ordered Sc0.4In0.4Al0.2N in R3m, No. 160, (0001) biaxial strain, ε = +0.8% by PBEsol → calculated smallest direct gap 1.563 eV
ordered In0.5Ga0.125Al0.375N in Cm, No. 8 by PET-OMat-S (machine-learned potential) → elastic Debye temperature 519.4 K
3R-molybdenum(IV) selenide, (0001) biaxial strain, ε = +2% by PBE+D3(BJ) → strain normal to the (0001) plane -1.225 %
ordered Ge0.5Si0.5SSe in P1, No. 1, P1 configuration, 58% heteroatomic pairs by optB88-vdW (remark: doubtful: it includes the strain energy of another functional's geometry) → energy relative to the C2 order with 67% unlike pairs 1.618 meV/atom
Na2O (sodium monoxide) in Fm-3m, No. 225, uniaxial strain ∥ [111]: -2.4% by LDA (remark: without LO-TO splitting) → highest zone-center phonon frequency 338 cm-1
GeSb2SeTe3, sheet by r2SCAN → lowest optical phonon at the zone centre (negative if imaginary) 31.50 cm⁻¹
gamma′-tetracobalt nitride, uniaxial strain ∥ [111]: +0.8% by LDA → net magnetic moment 1.2 μB/atom
CdZnTe2 in P3m1 by PBEsol → mean electron effective mass 0.07 m_e
IrPtNi6Si8 in Pm, No. 6 by LAK → density of states within about 0.4 eV of the Fermi level 0.259 states/eV per atom
α-BiB3O6 in C2 by PBEsol (remark: without LO-TO splitting) → highest zone-center phonon frequency 1457 cm-1; vs measured: highest zone-centre phonon 1484 cm⁻¹ (single crystal, 300 K, polarized infrared reflectivity)
ZnTe in F-43m, +1.5% biaxial strain in the (110) plane by PBEsol → volume 28 Å³/atom; vs measured: unstrained ZnTe (F-43m): volume 28.08 Å³/atom (diffraction)
wurtzite gallium(III) antimonide by r2SCAN+D3(BJ) (remark: without LO-TO splitting) → highest zone-center phonon frequency 228 cm-1; vs measured: GaSb (F-43m): highest zone-centre phonon 226 cm⁻¹ (by Raman scattering, on a bulk sample)
ZnSnO2 in P4mm by HSE06@PBE → calculated smallest direct gap 2.574 eV
In2GaSbAs2 in Imm2 by PBEsol → formation energy -0.2 eV/atom
rock-salt SnS in Fm-3m by HSE06 (remark: doubtful: the k-points may have missed a band edge, or a crossing of bands) → calculated band gap 0.3 eV; vs measured: SnS (orthorhombic): band gap 1.09 eV (indirect, bulk)
In2BAs3 in Imm2, No. 44 by PBEsol → volume 22 Å³/atom